First-principles data

We ran DFT (r2SCAN) on Pt and found that its V/N is 15.3 A^3/atom. When Pt (Fm-3m) is measured, the volume is 15.09 Å³/atom (diffraction).
We ran DFT-PBEsol on Ni3CdN (Pm-3m) (+1% biaxial strain in the (001) plane) and found that its ρ$_{0λ}$ along c is 13.24 10⁻¹⁶ Ω m², its energy difference ΔE with respect to the unstrained lattice is 2.400 meV per atom and its mean in-plane normal stress in the tension-positive convention is 3.358 GPa.
When TaMo$_{2}$CN$_{2}$ (P3m1) (lattice fixed to that of TaNb$_{2}$CN$_{2}$) is calculated with DFT-PBEsol, the D(E) averaged from about 0.2 eV below to about 0.2 eV above E$_{F}$ is 0.338 states/eV per atom, the Drude plasma energy ħω_p averaged over directions is 3.768 eV, the ω$_{p}$ (basal plane) is 4.174 eV, the Drude plasma energy ħω_p along the c axis is 2.786 eV, the (ρλ)_avg over directions is 14.88 10⁻¹⁶ Ω m² and the bulk resistivity × MFP, basal plane is 12.56 10⁻¹⁶ Ω m².
When SiTi$_{3}$N$_{2}$ (Amm2) is calculated with DFT (r2SCAN), the V/N is 13.6 A^3/atom.
We ran DFT-PBE on hcp Mg (P63/mmc) (-1.5% biaxial strain in the (0001) plane) and found that its D(E) averaged from about 0.2 eV below to about 0.2 eV above E$_{F}$ is 0.424 states/eV per atom, its average Fermi velocity is 9.516 10⁵ m/s, its Drude plasma energy ħω_p averaged over directions is 7.778 eV, its ω$_{p}$ (basal plane) is 7.427 eV, its Drude plasma energy ħω_p along the c axis is 8.437 eV and its (ρλ)_avg over directions is 9.462 10⁻¹⁶ Ω m².
We ran PET-OMAD-S (machine-learned potential) on TiNbC (P3m1) and found that its V/N is 13.3 A^3/atom.
When InB$_{3}$P$_{4}$ (P$\bar{4}$3m) is calculated with DFT-PBE, the mixing energy relative to InP and BP in the F$\bar{4}$3m structure is 434.6 meV per atom.
We ran SCAN on InP (at a pressure of 2 GPa) and found that its V/N is 24.8 A^3/atom. When InP (F-43m) at ambient pressure is measured, the volume is 25.41 Å³/atom (diffraction).
When GaAlPSb (Pmm2) ([010] axis strained uniaxially by -2.4%) is calculated with hybrid DFT (HSE06), the calculated minimum direct energy gap is 0.912 eV.
We ran GW (G0W0 from PBEsol) on antifluorite Rb2Se (Fm-3m) (at 1 GPa) and found that its calculated band gap is 3.47 eV.
When GaAlBP$_{3}$ (P3m1) is calculated with PBE+D3, the V/N is 17.5 A^3/atom.
We ran DFT (LDA) on rock-salt TiC (at a pressure of 9 GPa) and found that its D(E) averaged from about 0.2 eV below to about 0.2 eV above E$_{F}$ is 0.143 states/eV per atom.
When HfPdSi (F$\bar{4}$3m) is calculated with WC, the orientationally averaged effective hole mass (harmonic average) is 0.536 mₑ.
We ran PET-OMAD-S (machine-learned potential) on Ga (Cmce) ([100] axis strained uniaxially by -0.5%) and found that its V/N is 19.1 A^3/atom. Experimentally, unstrained Ga (Cmce) has a volume of 19.47 Å³/atom (diffraction).
We ran DFT-PBEsol on CuPt-ordered InAlP2 (R3m) (remark: without LO-TO splitting) and found that its top zone-centre optical mode is 418 cm-1.
We ran DFT-PBEsol on Si$_{2}$GeSn (P$\bar{4}$m2) (ε$_{biax}$ = +2% in the (001) plane) and found that its VRH shear modulus G is 42.60 GPa, its VRH-averaged elastic modulus E is 103.9 GPa, its c$_{11}$ is 118.9 GPa, its c$_{12}$ is 23.10 GPa, its c$_{13}$ is 43.18 GPa and its c$_{33}$ is 98.47 GPa.
We ran DFT-PBEsol on NbO (Pm$\bar{3}$m) (remark: without LO-TO splitting) and found that its top zone-centre optical mode is 511 cm-1.
We ran SevenNet-l3i5 (machine-learned potential) on RuO$_{2}$ (P4$_{2}$/mnm) and found that its formation enthalpy is -0.99 eV per atom. As measured, RuO2 (P42/mnm) has a formation enthalpy of -305.1 kJ/mol (298 K, Kubaschewski thermochemical tables).
When calcite-type CdCO$_{3}$ (at a pressure of 6 GPa) is calculated with DFT-PBEsol, the a is 4.933 Å, the unit-cell parameter c is 15.46 Å, the ρ is 5.271 g/cc, the average nearest-neighbour interatomic distance is 1.482 Å, the shortest Cd nearest-neighbour distance is 2.253 Å and the maximum first-shell bond length around cadmium is 2.253 Å. Experimentally, CdCO3 (calcite type, R-3c) at ambient pressure has a = 4.923, c = 16.287 Å. Experimentally, CdCO3 (otavite, R-3c) at ambient pressure has a density of 4.96 g/cm³ (synthetic).
We ran DFT-PBE on ZnIn2 (Fm-3m) and found that its c$_{44}$ is 13.08 GPa, its Poisson's ratio (Voigt–Reuss–Hill average) is 0.361, its longitudinal wave speed c$_{L}$ in a polycrystal is 3.070 km s⁻¹, its shear sound speed (polycrystalline) is 1.431 km s⁻¹ and its Debye temperature from elastic constants is 164.1 K.
We ran DFT-PBEsol on rutile SnO2 (P42/mnm) and found that its calculated band gap is 0.92 eV. In the lab, SnO2 (P42/mnm) shows a band gap of 3.6 eV (tetragonal).
We ran DFT-PBEsol on CdZnSe$_{2}$ (P$\bar{4}$m2) (at a pressure of 6 GPa) and found that its a is 4.002 Å, its unit-cell parameter c is 5.778 Å, its ρ is 6.024 g/cc, its average nearest-neighbour interatomic distance is 2.429 Å, its shortest Zn nearest-neighbour distance is 2.388 Å and its maximum first-shell bond length around zinc is 2.388 Å.
When Ir (+1.8% [001]/[110] shear strain) is calculated with GFN1-xTB (tight binding), the energy difference ΔE with respect to the unstrained lattice is 2.201 meV per atom and the σ$_{shear}$ is 2.398 GPa.
We ran DFT (r2SCAN) on Ti (Fm-3m) and found that its electron-phonon resistivity at 300 K is 39.9 micro-ohm cm. In the lab, Ti (P63/mmc) shows a resistivity of 42 μΩ cm (bulk).